Simulation summary

[r2SCAN+D4] CuPS3 (P4_2/mnm): total (electronic + ionic) dielectric constant = 8.5
[PBEsol] ordered Ba0.75Sr0.25ClBr (I4mm): total (electronic + ionic) dielectric constant = 8.1
[r2SCAN+D3(BJ)] AlGaBeSe4 (I-4): total (electronic + ionic) dielectric constant = 8.8
[PBEsol] TaLa2NaSO5 (Pc): total (electronic + ionic) dielectric constant = 19.2
[r2SCAN] Cs3Ag3As2 (R-3m): total (electronic + ionic) dielectric constant = 11.3
[r2SCAN] Zn2GeO4 (I-42m): total (electronic + ionic) dielectric constant = 7.0 [lab value: Zn2GeO4 (R-3): static permittivity 7.02 (polycrystal, infrared dispersion analysis)]
[r2SCAN] TlHF2 (R-3m), uniaxial strain ∥ [0001]: -1% (remark: doubtful: two programs disagree under PBEsol): total (electronic + ionic) dielectric constant = 20.2
[r2SCAN+D3(BJ)] Al2CaO4 (Fd-3m): total (electronic + ionic) dielectric constant = 9.4
[PBEsol] SrCaBr4 (Cmmm): total (electronic + ionic) dielectric constant = 7.7
[PBEsol] B2NP (Pmc2_1) (remark: doubtful): total (electronic + ionic) dielectric constant = 10.9
[PBEsol] NbGaO4 (Pnc2): total (electronic + ionic) dielectric constant = 26.6
[PBEsol] Li3PTe4 (P-43m) (remark: doubtful): total (electronic + ionic) dielectric constant = 4.7